Computed values

Be3Hg2ZnSe6 (space group P3m1) was studied in SevenNet-l3i5+D3(BJ) (machine-learned potential), where its volume equals 21.6 Å^3/atom.
GeSi3C4 (space group P-4m2) was studied in GFN1-xTB (tight binding), where its volume equals 11.5 Å^3/atom.
Mg4ZnTe5 (space group R3m) was studied in r²SCAN+D4, where its volume equals 32.3 Å^3/atom.
Within PET-OMat-S (machine-learned potential), NbPd2 (space group Immm) ((100) plane strained biaxially by -2%) is found to have a volume of 15.7 Å^3/atom.
InB5P4As2 (space group P3m1) was studied in GFN1-xTB (tight binding), where its volume equals 13.8 Å^3/atom.
Mg2Rh4AlSi (space group P4/mmm) was studied in DFT-PBEsol, where its volume equals 13.4 Å^3/atom.
ruthenium(VIII) oxide (RuO4) (space group I-42m) (under 3 GPa) was studied in vdW-DF-C09, where its volume equals 13.0 Å^3/atom.
Ti3SnN2 (space group P63/mmc) was studied in DFT-r2SCAN, where its volume equals 12.6 Å^3/atom.
Cu8Ga (space group I4/mmm) was studied in optPBE-vdW, where its volume equals 12.5 Å^3/atom.
15R-carborundum (space group R3m) (under 10 GPa) was studied in DFT-r2SCAN, where its volume equals 9.9 Å^3/atom. In the lab, SiC (P3m1) at ambient pressure shows a volume of 10.34 Å³/atom (diffraction).
Within DFT-r2SCAN, YTiNO2 (space group I212121) is found to have a volume of 11.5 Å^3/atom.
Within DFT-r2SCAN, indium orthovanadate (InVO4) (space group Pnc2) is found to have a volume of 11.4 Å^3/atom. As measured, InVO4 (Cmcm) has a volume of 13.53 Å³/atom (diffraction).